C10H8Cl2CuI2N2 (P-1) (+0.5% uniaxial strain along [100]) was studied in r²SCAN+D3(BJ), where its net magnetic moment equals 0.04 μB/atom.

Within DFT (r2SCAN), MnCo7 (Fm-3m) (at 3 GPa) is found to have a net magnetic moment of 1.97 μB/atom.

Within DFT-PBEsol, manganese carbodiimide (P-6m2) (on the lattice of FeCN2) is found to have a net magnetic moment of 0.00 μB/atom.

Within HISS, NiSmSi (I4_1md) is found to have a net magnetic moment of 1.71 μB/atom.

GaNi3Pt4 (I4/mmm) was studied in DFT (r2SCAN), where its net magnetic moment equals 0.41 μB/atom.

Within HISS, MoKCsBr6 (F-43m) (on the lattice of CsKUBr6) is found to have a net magnetic moment of 0.22 μB/atom.

Within hybrid DFT (HSE06), zinc blende vanadium monosulfide is found to have a net magnetic moment of 1.20 μB/atom.

Within HISS, ZrVS3Se (Pm) (-1.5% uniaxial strain along [010]) (remark: doubtful: the run may have ended in a false, metastable or unconverged electronic or spin state) is found to have a net magnetic moment of 0.22 μB/atom.

FeBi2F8 (C2/m) (+1% biaxial strain in the (001) plane) was studied in PBEsol+U+SOC, where its net magnetic moment equals 0.36 μB/atom.

NbTiVS6 (Cm) was studied in vdW-DF-cx, where its net magnetic moment equals 0.19 μB/atom.

Within DFT (LDA), V3Zn (Pm-3m) (spins ferromagnetic) (remark: doubtful) is found to have a net magnetic moment of 0.00 μB/atom.

Within PBEsol+SOC, europium diselenide (P4/nmm) (on the lattice of LaSe2) is found to have a net magnetic moment of 2.10 μB/atom. In experiments on unstrained EuSe2 (tetragonal, I4/mcm), the saturation moment per atom is 2.333 μB (single crystal, in a saturating field, 2 K, isothermal magnetisation).